Calculations on Zr5Se2S4 in C2/m with DFT (r2SCAN) yield a magnetic moment per atom of 0.00 μB per atom.
With r²SCAN+D4, we obtain for TbHg2 in P6/mmm (remark: 4f moments left out; the magnetic order is undecided) a magnetic moment per atom of 0.07 μB per atom.
Calculations on CaAg8Zn15Al8O32 in I-4 with r²SCANh yield a magnetic moment per atom of 0.00 μB per atom.
With r²SCAN+rVV10, we obtain for NaBiSeS in C2/m a magnetic moment per atom of 0.00 μB per atom.
Calculations on XA-type Fe2CoSi with DFT-PBEsol yield a magnetic moment per atom of 1.22 μB per atom. Experiment gives it a saturation moment per atom of 1.22 μB (polycrystal, 5 K, SQUID magnetometry at 5 T).
With DFT (r2SCAN), we obtain for Sc2IrGa8 in P4/mmm a magnetic moment per atom of 0.00 μB per atom.
Calculations on ordered Hf0.75Zr2.25O in R32 with DFT (r2SCAN) yield a magnetic moment per atom of 0.00 μB per atom.
With B3LYP, we obtain for CrSn15O32 in Fmmm (remark: the magnetic order is undecided) a magnetic moment per atom of 0.04 μB per atom.
With DFT (r2SCAN), we obtain for Sr2BeP2 in Cmc2_1 a magnetic moment per atom of 0.00 μB per atom.
Calculations on LiAl2Te3I in Cm with r²SCAN+rVV10 yield a magnetic moment per atom of 0.00 μB per atom.
Calculations on hexagonal GaS with rVV10 yield a magnetic moment per atom of 0.00 μB per atom.
With DFT (r2SCAN), we obtain for double perovskite Ca2ZnTeO6 a magnetic moment per atom of 0.00 μB per atom.